First-principles data

crystal; symmetry; system; observed; method; remark; result
NiAuIn4; P4/mmm; -; -; hybrid DFT (HSE06); -; density of states within about 0.2 eV of the Fermi level 0.283 states/eV per atom
MgTi3Cu4; R-3m; -; -; DFT (r2SCAN); -; "density of states within about 0.2 eV of the Fermi level 0.622 states/eV per atom; spin polarisation near the Fermi level -0.93 %; shear modulus (Hill average) 45.56 GPa; Young's modulus (Hill average) 121.6 GPa; elastic constant C11 206.1 GPa; elastic constant C12 91.63 GPa"
V2AlO6; C2/m; cell parameters taken from V2InO6; -; optPBE-vdW; -; "density of states within about 0.2 eV of the Fermi level 0.347 states/eV per atom; spin polarisation near the Fermi level 98.38 %; largest spin moment on one atom 0.509 μB"
CoVRhSe4; Cm; -; -; DFT (r2SCAN); -; "density of states within about 0.2 eV of the Fermi level 0.328 states/eV per atom; spin polarisation near the Fermi level 94.71 %; largest spin moment on one atom 1.749 μB"
CoAl; P2_13; -; -; DFT-PBEsol; doubtful: the average over energy may be far from the value at the Fermi level itself, and can even change the other way; density of states within about 0.2 eV of the Fermi level 0.794 states/eV per atom
ScSb; P6_3/mmc; initial structure: wurtzite; -; DFT (LDA); -; "density of states within about 0.2 eV of the Fermi level 0.130 states/eV per atom; shear modulus (Hill average) 11.13 GPa; Young's modulus (Hill average) 31.38 GPa; energy relative to the rocksalt structure 281.1 meV/atom; Poisson's ratio (Hill average) 0.409"
NbSnPtTe6; R3; +2% equibiaxial strain in (0001); -; hybrid DFT (HSE06); -; density of states within about 0.2 eV of the Fermi level 0.358 states/eV per atom
NbVSe4; Pm; cell parameters taken from NbMoSe4; -; DFT (r2SCAN); -; "density of states within about 0.2 eV of the Fermi level 0.202 states/eV per atom; spin polarisation near the Fermi level -67.94 %; largest spin moment on one atom 1.386 μB"
Pt3SSe2Te3; P3m1; -; -; N12; -; density of states within about 0.2 eV of the Fermi level 0.326 states/eV per atom
BaLa2Ir; R-3m; -1% biaxial strain in the (0001) plane; -; AM05; -; "density of states within about 0.2 eV of the Fermi level 0.915 states/eV per atom; mean Fermi velocity 2.939 10⁵ m/s"
Al5N3PAs; Imm2; +1% equibiaxial strain in (010); -; PBEsol+D3(BJ); -; density of states within about 0.2 eV of the Fermi level 0.046 states/eV per atom
SrMgGe4; P6/mmm; -; -; DFT-PBEsol; doubtful; density of states within about 0.2 eV of the Fermi level 0.394 states/eV per atom
PtNi; P213; -; Ni0.5Pt0.5 (alloy, Fm-3m): ordered moment 0.28 μB (for Ni, magnetic diffuse neutron scattering); r2SCAN+rVV10; -; "density of states within about 0.2 eV of the Fermi level 0.793 states/eV per atom; spin polarisation near the Fermi level -61.77 %; largest spin moment on one atom 1.008 μB"
Sr2Ru2CP2; C2/m; cell parameters taken from Sr2Fe2CP2; -; DFT-PBEsol; -; density of states within about 0.2 eV of the Fermi level 0.461 states/eV per atom
Ta4N5; I4/m; -3% uniaxial deformation along [100]; -; SCAN+rVV10; -; density of states within about 0.2 eV of the Fermi level 0.155 states/eV per atom
CrPt4; I4/m; cell parameters taken from CrRh4; -; DFT-PBEsol; -; density of states within about 0.2 eV of the Fermi level 1.042 states/eV per atom
VSi4; Im-3m; -; -; DFT (r2SCAN); -; "density of states within about 0.2 eV of the Fermi level 0.478 states/eV per atom; shear modulus (Hill average) 80.70 GPa; Young's modulus (Hill average) 200.9 GPa; elastic constant C11 181.1 GPa; elastic constant C12 106.1 GPa; elastic constant C44 133.9 GPa"
MnPdN2; I-42d; -; -; LAK; doubtful: the cell's symmetry or starting geometry may have kept it from a lower structure; density of states within about 0.2 eV of the Fermi level 0.783 states/eV per atom
Ag3InSn3Bi; Pmm2; at 4.5 GPa; -; DFT (r2SCAN); -; density of states within about 0.2 eV of the Fermi level 0.332 states/eV per atom
Pd3Sb2; Ibam; -; -; DFT (LDA); -; density of states within about 0.2 eV of the Fermi level 0.405 states/eV per atom
Fe7Sn; I4/mmm; -; -; DFT (r2SCAN); -; "density of states within about 0.2 eV of the Fermi level 0.513 states/eV per atom; spin polarisation near the Fermi level -31.89 %; largest spin moment on one atom 2.660 μB"
MnFe5Cd4; P4/mmm; -; -; DFT-PBEsol; doubtful; "density of states within about 0.2 eV of the Fermi level 0.935 states/eV per atom; magnetocrystalline anisotropy (positive for an easy axis) -0.025 meV/atom; magnetocrystalline anisotropy per volume (positive for an easy axis) -0.277 MJ/m³; shear modulus (Hill average) 64.71 GPa; Young's modulus (Hill average) 167.7 GPa; elastic constant C11 292.0 GPa"
TiRh6Au2; Immm; -; -; DFT (r2SCAN); -; density of states within about 0.2 eV of the Fermi level 1.071 states/eV per atom
Pt4CuAl3; P2/m; -; -; HSE03; -; density of states within about 0.2 eV of the Fermi level 0.232 states/eV per atom